Computed values

Formula & Symmetry & System & Functional & Remark & Result & lab value \\
\hline
Co2FeSi & Fm-3m & +3.6% shear strain between [001] and [110] & PBEsol+SOC & doubtful: the average over energy may be far from the value at the Fermi level itself, and can even change the other way & DOS near E$_F$ (about ±0.2 eV) 1.174 states/eV per atom & - \\
Nb2PtPd3 & Pmm2 & +1.5% biaxial strain in the (100) plane & HSE & - & DOS near E$_F$ (about ±0.2 eV) 0.467 states/eV per atom & - \\
CrB-type ZrSi & - & - & HISS & - & DOS near E$_F$ (about ±0.2 eV) 0.212 states/eV per atom; Fermi-surface average of v$_F$ 5.789 10⁵ m/s & - \\
rock salt NpS & - & +0.8% biaxial strain in the (001) plane & DFT-LDA & - & DOS near E$_F$ (about ±0.2 eV) 3.272 states/eV per atom; Fermi-surface average of v$_F$ 1.028 10⁵ m/s; spin polarization near E$_F$ 79.42 %; max. atomic spin moment m$_s$ 3.325 μB & unstrained NpS (Fm-3m): ordered moment 0.9 μB (for Np) \\
Fe2Co3Cu3 & P-4m2 & +2% uniaxial strain along [110] & GGA-PBEsol & - & DOS near E$_F$ (about ±0.2 eV) 0.698 states/eV per atom; spin polarization near E$_F$ -52.40 %; max. atomic spin moment m$_s$ 2.657 μB; elastic strain energy 2.653 meV/atom; tension-positive uniaxial stress 3.760 GPa & - \\
V$_4$N$_3$ & No. 139 & - & MS-B86bl & - & DOS near E$_F$ (about ±0.2 eV) 0.570 states/eV per atom & - \\
WGaBr$_6$ & No. 216 & on the lattice of WGaCl6 & SOGGA & - & DOS near E$_F$ (about ±0.2 eV) 0.571 states/eV per atom & - \\
CoPd & No. 51 & -3% biaxial strain in the (001) plane & PBEsol+SOC & - & DOS near E$_F$ (about ±0.2 eV) 0.994 states/eV per atom; max. atomic spin moment m$_s$ 1.867 μB; highest atom-resolved orbital moment m$_L$ in absolute value 0.079 μB & unstrained CoPd (alloy, Fm-3m): ordered moment 2 μB (for Co, neutron diffuse scattering) \\
V$_3$PtB$_4$ & No. 47 & +3% biaxial strain in the (001) plane & LAK & - & DOS near E$_F$ (about ±0.2 eV) 0.675 states/eV per atom & - \\
Co$_3$Ni$_7$ & No. 38 & +1% uniaxial strain along [100] & r²SCAN & - & DOS near E$_F$ (about ±0.2 eV) 0.927 states/eV per atom; spin polarization near E$_F$ -69.18 %; max. atomic spin moment m$_s$ 1.949 μB & - \\
ScPt$_6$Cd & No. 123 & on the lattice of ScPt6Zn & HSE & - & DOS near E$_F$ (about ±0.2 eV) 0.620 states/eV per atom; Hill-averaged shear modulus G$_H$ 91.73 GPa; polycrystalline Young's modulus (Hill) 246.5 GPa; elastic modulus C$_{11}$ 350.3 GPa; elastic modulus C$_{12}$ 213.7 GPa; elastic modulus C$_{13}$ 223.3 GPa & - \\
β′-TaRu & - & at 8 GPa & MS-B86bl & - & DOS near E$_F$ (about ±0.2 eV) 0.937 states/eV per atom; Fermi-surface average of v$_F$ 5.226 10⁵ m/s & - \\
TaWCo$_6$ & No. 25 & +2% biaxial strain in the (001) plane & MS-PBEl & - & DOS near E$_F$ (about ±0.2 eV) 0.594 states/eV per atom; spin polarization near E$_F$ -2.71 %; max. atomic spin moment m$_s$ 1.219 μB & - \\
Sc5Co4Ge & P4/mmm & - & DFT-LDA & - & DOS near E$_F$ (about ±0.2 eV) 0.619 states/eV per atom; max. atomic spin moment m$_s$ 0.000 μB & - \\
PdNb2Se6 & C2/m & -1% biaxial strain in the (100) plane & rVV10 & - & DOS near E$_F$ (about ±0.2 eV) 0.205 states/eV per atom; elastic strain energy 1.415 meV/atom; mean in-plane normal stress in the tension-positive convention -0.966 GPa & - \\
Pb$_2$SnHg$_2$Se$_5$ & No. 160 & - & N12 & - & DOS near E$_F$ (about ±0.2 eV) 0.159 states/eV per atom & - \\
Nb$_2$VAu$_2$ & No. 139 & - & r²SCAN & - & DOS near E$_F$ (about ±0.2 eV) 0.733 states/eV per atom & - \\
Ti$_3$Se$_2$Te$_4$ & No. 187 & - & r²SCAN & - & DOS near E$_F$ (about ±0.2 eV) 0.376 states/eV per atom & - \\
InSbSTe$_2$ & No. 8 & - & MS1 & doubtful: it relaxed to a cell whose proportions differ from the given one's by over 8% & DOS near E$_F$ (about ±0.2 eV) 0.480 states/eV per atom & - \\
Ca$_5$In & No. 12 & - & GGA-PBEsol & doubtful & DOS near E$_F$ (about ±0.2 eV) 0.952 states/eV per atom & - \\
NiCuAl & Imma & at 1.5 GPa & HSE & doubtful: the k-mesh, or the interpolation on it, may be too coarse & DOS near E$_F$ (about ±0.2 eV) 0.378 states/eV per atom & - \\
Ba2TaSnO6 & P4/mmm & - & r²SCAN & - & DOS near E$_F$ (about ±0.2 eV) 0.099 states/eV per atom; Hill-averaged shear modulus G$_H$ 83.54 GPa; polycrystalline Young's modulus (Hill) 206.6 GPa; elastic modulus C$_{11}$ 297.4 GPa; elastic modulus C$_{12}$ 86.70 GPa; elastic modulus C$_{13}$ 62.54 GPa & - \\
Ir$_7$Sn & No. 225 & - & vdW-DF3-opt2 & doubtful: the average over energy may be far from the value at the Fermi level itself, and can even change the other way & DOS near E$_F$ (about ±0.2 eV) 0.836 states/eV per atom & - \\
CdPbTeO$_6$ & No. 149 & - & r²SCAN & - & DOS near E$_F$ (about ±0.2 eV) 0.297 states/eV per atom & - \\